Calculated properties

formula  space group  case  theory  ΔG_pbx (pH 7, 1.23 V) [eV atom⁻¹]  fraction of atoms, not counting oxygen and hydrogen, that pass into solution or the gas phase at pH 7 and a potential of 1.23 V [%]  Pilling–Bedworth ratio for the O-containing solids formed at pH 7 and 1.23 V
MgSO4  Cmcm  pH: 7  a Pourbaix diagram (r²SCAN, with tabulated energies of ions and oxides)  0.17  100  0.0
Bi2InNbO7  Imma, no. 74  pH: 7  a Pourbaix diagram (r²SCAN, with tabulated energies of ions and oxides)  0.07  0.00  1.2
AlHf4N3  P63/mmc, no. 194  pH: 7  a Pourbaix diagram (r²SCAN, with tabulated energies of ions and oxides)  5.51  38  1.7
Cu3PS4  Pmn21  pH: 7  a Pourbaix diagram (r²SCAN, with tabulated energies of ions and oxides)  4.39  62  0.5
wurtzite magnesium telluride  P63mc, no. 186  pH: 7  a Pourbaix diagram (r²SCAN, with tabulated energies of ions and oxides)  4.05  100  0.0
TaV3C  Pnma, no. 62  pH: 7  a Pourbaix diagram (r²SCAN, with tabulated energies of ions and oxides)  7.11  60  1.9
X2 phase YSO  -  pH: 7  a Pourbaix diagram (r²SCAN, with tabulated energies of ions and oxides)  0.03  100  0.0
Ga2BiP  I-42d, no. 122  pH: 7  a Pourbaix diagram (r²SCAN+rVV10, with tabulated energies of ions and oxides)  5.31  0.00  1.3
TiPtAl  P63/mmc  pH: 7  a Pourbaix diagram (r²SCAN, with tabulated energies of ions and oxides)  5.14  0.00  2.4
Mg8Sc15AlO32  R-3m, no. 166  pH: 7  a Pourbaix diagram (r²SCAN, with tabulated energies of ions and oxides)  0.16  33  0.7
Ta3GaC  Cmcm, no. 63  pH: 7  a Pourbaix diagram (r²SCAN, with tabulated energies of ions and oxides)  7.32  20  2.0